Formula & Space group & Case & Functional & Remark & Ionization potential [eV] & experimental value \\
\hline
Zn$_{3}$P$_{2}$S$_{8}$ (111) & P$\bar{4}$n2, no. 118 & terminated by 4 S over 3 Zn, from the bulk band edges & HSE06 & - & 6.71 & - \\
Ag$_{3}$CsSe$_{2}$ (010) & C2/m, no. 12 & terminated by Ag3CsSe2 over Ag3CsSe2, from the bulk band edges & HSE06 & - & 4.64 & - \\
C$_{6}$H$_{8}$Li$_{2}$O$_{4}$ (001) & P$\bar{1}$, no. 2 & terminated by H over H and 2 H, from the bulk band edges & r2SCAN+rVV10 & - & 6.09 & - \\
BaTe$_{2}$F$_{10}$ (40$\bar{1}$) & C2/c, no. 15 & terminated by F (out of 3 F) over TeF (out of TeF$_{2}$), F (out of TeF$_{2}$), 2 F (out of 3 F) and Ba, from the bulk band edges & HSE06 & - & 8.21 & - \\
C$_{12}$H$_{22}$CaO$_{14}$ (001) & C2, no. 5 & terminated by H over O, from the bulk band edges & r2SCAN+rVV10 & - & 6.16 & - \\
groatite (NaCaMn2(HPO4)2(PO4)) & - & (110)-oriented surface, O termination above O and MnH2O, from the bulk band edges & r2SCAN+U & - & 6.36 & - \\
CTAS (TaAl$_{3}$Ca$_{3}$Si$_{2}$O$_{14}$) & - & (10$\bar{1}$0) face, terminated by O over Ca, from the bulk band edges & HSE06 & - & 8.65 & - \\
WSr$_{2}$O$_{5}$ (001) & C2/c, no. 15 & terminated by half a plane of O over Sr, from the bulk band edges & HSE06 & - & 5.43 & - \\
NASICON-type BaTi$_{4}$P$_{6}$O$_{24}$ (10$\bar{1}$1) & - & terminated by O over O, PO$_{2}$ and Ti, from the bulk band edges & HSE06 & - & 11.23 & - \\
InMoO4 & P21/c & (001) surface, ending in O over O and Mo, from the bulk band edges & r2SCAN+U & - & 6.47 & - \\
In2Sn3S7 & P21/m & (100) surface, ending in S over SnS, from the bulk band edges & r2SCAN & - & 5.65 & - \\
Nb$_{4}$SnBa$_{6}$O$_{18}$ (10$\bar{1}$4) & R$\bar{3}$m, no. 166 & terminated by BaO over Ba, from the bulk band edges & r2SCAN & - & 4.97 & - \\
ZrPbO$_{3}$ (110) & I4/mcm, no. 140 & terminated by Pb$_{2}$O$_{2}$ over O, from the bulk band edges & HSE06 & - & 5.08 & - \\
BiLaSrBaO$_{6}$ (1$\bar{1}$2) & P$\bar{1}$, no. 2 & terminated by 2 O over O, from the bulk band edges & r2SCAN & - & 5.92 & - \\
PdO$_{2}$ (110) & Pnnm, no. 58 & terminated by O over O and 2 Pd, from the bulk band edges & HSE06 & - & 8.89 & - \\
Fe$_{2}$Se$_{3}$S (001) & Pm, no. 6 & terminated by Se over Fe and Se, from the bulk band edges & HSE06 & - & 5.36 & - \\
MoS$_{2}$ (0001) & P6$_{3}$/mmc, no. 194 & terminated by S over Mo, from the bulk band edges & r2SCAN+rVV10 & - & 5.73 & MoS2 (2H monolayer, P63/mmc): ionisation energy = 6.02 eV (monolayer, UPS) \\
AlInSr$_{2}$S$_{5}$ (010) & Cmc2$_{1}$, no. 36 & terminated by half a plane of S over S, from the bulk band edges & HSE06 & - & 7.16 & - \\
Cd$_{2}$GeAs$_{4}$ (001) & Pnma, no. 62 & terminated by 2 As over 2 Cd, from the bulk band edges & r2SCAN & - & 4.66 & - \\
Tm$_{2}$BaS$_{4}$ (001) & Pnma, no. 62 & terminated by S over BaS, from the bulk band edges & r2SCAN+rVV10 & 4f levels left out & 5.76 & - \\
CdMg$_{4}$Te$_{5}$ (10$\bar{1}$0) & P3m1, no. 156 & terminated by Mg$_{3}$Cd$_{2}$Te$_{5}$ over Mg$_{5}$Te$_{5}$, from the bulk band edges & r2SCAN+rVV10 & - & 5.86 & - \\
ZrMnSr$_{2}$O$_{6}$ (311) & Fm$\bar{3}$m, no. 225 & terminated by SrO$_{2}$ (out of SrO$_{3}$) over Zr, from the bulk band edges & HSE06 & - & 6.43 & - \\
K2MoO4 & C2/m & (001) surface, ending in O over O and K, from the bulk band edges & r2SCAN & - & 6.94 & - \\
double perovskite OsLa$_{2}$NaO$_{6}$ (010) & - & terminated by O over O, from the bulk band edges & HSE06 & - & 5.57 & - \\
Al$_{2}$ZnSe$_{4}$ (100) & Fd$\bar{3}$m, no. 227 & terminated by half a plane of Zn over 2 Se, from the bulk band edges & HSE06 & - & 6.44 & - \\
Ca$_{3}$SeS$_{2}$ (10$\bar{1}$1) & P$\bar{3}$m1, no. 164 & terminated by half a plane of Ca over S, Ca and Se, from the bulk band edges & r2SCAN & - & 4.56 & - \\
LiSr2ReN4 & P21/m & (001) surface, ending in Sr over N, from the bulk band edges & r2SCAN & - & 3.17 & - \\
magnetoplumbite-type Al$_{12}$SrO$_{19}$ (10$\bar{1}$2) & - & terminated by half a plane of Al over AlO, from the bulk band edges & r2SCAN & - & 6.38 & - \\
BiGdO$_{4}$ (001) & P2$_{1}$/c, no. 14 & terminated by O over GdO, from the bulk band edges & r2SCAN & - & 6.50 & - \\
CsHSi$_{2}$O$_{5}$ (010) & Pnma, no. 62 & terminated by half a plane of O over half a plane of H, half a plane of O, Si, CsO, Si, 2 O, H, 2 O and Si, from the bulk band edges & r2SCAN & - & 6.79 & - \\
Lu$_{2}$Si$_{2}$O$_{7}$ (001) & P2$_{1}$/c, no. 14 & terminated by half a plane of O over Si, O, Lu, O, O, O, Lu, O, Si and 2 O, from the bulk band edges & r2SCAN & - & 7.57 & - \\
Sr3(BO3)2 & R-3c & (10-11) surface, ending in O over SrBO, from the bulk band edges & r2SCAN & - & 4.06 & - \\